Computed values

Al1 As1 Ga4 P1 Sb3 in P1, No. 1 by HSE06@PBE → calculated VBM–CBM gap 0.86 eV
MgZnO2 in P3m1, (11-20) surface, 8.2 Å film by PW91 → calculated VBM–CBM gap 2.17 eV [experiment: MgZnO2 (alloy, P63mc): band gap 4.5 eV (film)]
O3 Sc2 in R-3, No. 148 by HSE03 → calculated VBM–CBM gap 5.68 eV [experiment: O3 Sc2 (cubic, Ia-3): band gap 6.0 eV]
O3 Sn1 Zn1 in C2/m, No. 12 by DFT-LDA → calculated VBM–CBM gap 0.89 eV [experiment: O3 Sn1 Zn1 (phase not stated): band gap 3.5 eV (1e+20 carriers per cm³)]
Br6 Sn1 Zn1 in R3, No. 146, two-dimensional structure, 2 layers thick by PBE+D3(BJ) → calculated VBM–CBM gap 1.93 eV
H4 Na2 Pt1 in I4/mmm, No. 139 by HSE06@PBE → calculated VBM–CBM gap 3.21 eV
ordered W0.5Mo0.5S2, two-dimensional structure by DFT (PBEsol) → calculated VBM–CBM gap 1.80 eV
S1 Se1 Zr1 in P3m1, No. 156, two-dimensional structure, 2 layers thick by PBE+D3(BJ) → calculated VBM–CBM gap 0.52 eV [experiment: S1 Se1 Zr1 (P-3m1): band gap 1.46 eV (single crystal, n-type, approximate)]
Ga6Sb4AsP in Cm by DFT (PBEsol) (remark: doubtful: the gap is so narrow that the bands may be crossed or inverted) → calculated VBM–CBM gap 0.04 eV
beta-Ge3N4, (0001) facet, film thickness 7.8 Å by HSE06@PBE → calculated VBM–CBM gap 1.77 eV
As1 K1 Mg4 O3 in P-6m2, No. 187 by HSE06 hybrid DFT → calculated VBM–CBM gap 2.17 eV
Be2 Na2 O3 in P21/c, No. 14, (001) facet, film thickness 7.4 Å by DFT (PBEsol) → calculated VBM–CBM gap 3.02 eV
In1 Se1 in R3m, No. 160, two-dimensional structure, 2 layers thick by GLLB-SC → calculated VBM–CBM gap 1.95 eV [experiment: In1 Se1 (R3m): band gap 1.39 eV (nanostructure, 7 layers, 300 K, Photoluminescence)]
marcasite-type RuP2 in Pnnm, (110) surface, 7.7 Å film by DFT (PBEsol) → calculated VBM–CBM gap 0.00 eV [experiment: bulk RuP2 (Pnnm): optical gap 0.8 eV (single crystal, 298 K, contains 0.85 wt% Sn from flux, optical absorption edge)]
Hf3 S4 in C2/m, No. 12, (001) facet, film thickness 16.9 Å by DFT (PBEsol) → calculated VBM–CBM gap 0.00 eV
Cu1 Pt1 in P4/mmm, No. 123 by DFT (PBEsol) → calculated VBM–CBM gap 0.00 eV
O1 Rb1 in Immm, No. 71, (100) facet, film thickness 12.5 Å by DFT (PBE) → calculated VBM–CBM gap 0.91 eV
LaScNb2O8 in I-4 by DFT (PBE) → calculated VBM–CBM gap 3.49 eV
wurtzite AlAs in P63mc, No. 186, (11-20) facet, film thickness 4.0 Å by RPBE → calculated VBM–CBM gap 2.08 eV [experiment: bulk AlAs (zincblende, F-43m): band gap 2.15 eV (300 K, indirect, excitonic gap, photoluminescence)]
Ge2 O8 Ti1 Zr1 in C222, No. 21 by HSE06 hybrid DFT → calculated VBM–CBM gap 4.54 eV
rhombohedral CrCl3 by r²SCAN+rVV10 → calculated VBM–CBM gap 2.35 eV [experiment: optical gap 1.76 eV (single crystal, low-temperature absorbance)]
SrCd2As2 in P-3m1, (0001) surface, 22.0 Å film by HSEsol → calculated VBM–CBM gap 0.96 eV
WS2 in P63/mmc by optB88-vdW → calculated VBM–CBM gap 0.88 eV [experiment: band gap 1.35 eV (indirect, bulk)]
4H-SiC in P63mc, (10-10) surface, 8.0 Å film, hydrogen-capped by DFT (PBEsol) → calculated VBM–CBM gap 2.72 eV [experiment: bulk SiC (4H, P63mc): band gap 3.25 eV (300 K)]
S2 Zr1 in P21/c, No. 14, (010) facet, film thickness 12.7 Å by PBE0@PBE → calculated VBM–CBM gap 2.39 eV [experiment: bulk S2 Zr1 (P-3m1): band gap 1.7 eV]
Cs3KPb2O6 in Pm by HSE03 → calculated VBM–CBM gap 2.62 eV
Hf2TiSe6 in C2/m by PBE+D3(BJ) → calculated VBM–CBM gap 0.00 eV
Sb2Se2Te in R3m, sheet, 2 layers by HSE06 hybrid DFT → calculated VBM–CBM gap 0.57 eV
La2 Sc1 Tl9 in P-3m1, No. 164 by WC → calculated VBM–CBM gap 0.00 eV
Ir1 Pt1 Si2, thin film exposing the (100) face, film thickness ~7 Å, plane indexed on the ordered lattice by r2SCAN meta-GGA → calculated VBM–CBM gap 0.00 eV
Br3 Y1 in C2/m, No. 12, two-dimensional structure, thickness 1 layer by PBE+D3(BJ) → calculated VBM–CBM gap 4.05 eV
WMo3S8 in Pmm2 by GW (G0W0@PBEsol) → calculated VBM–CBM gap 1.26 eV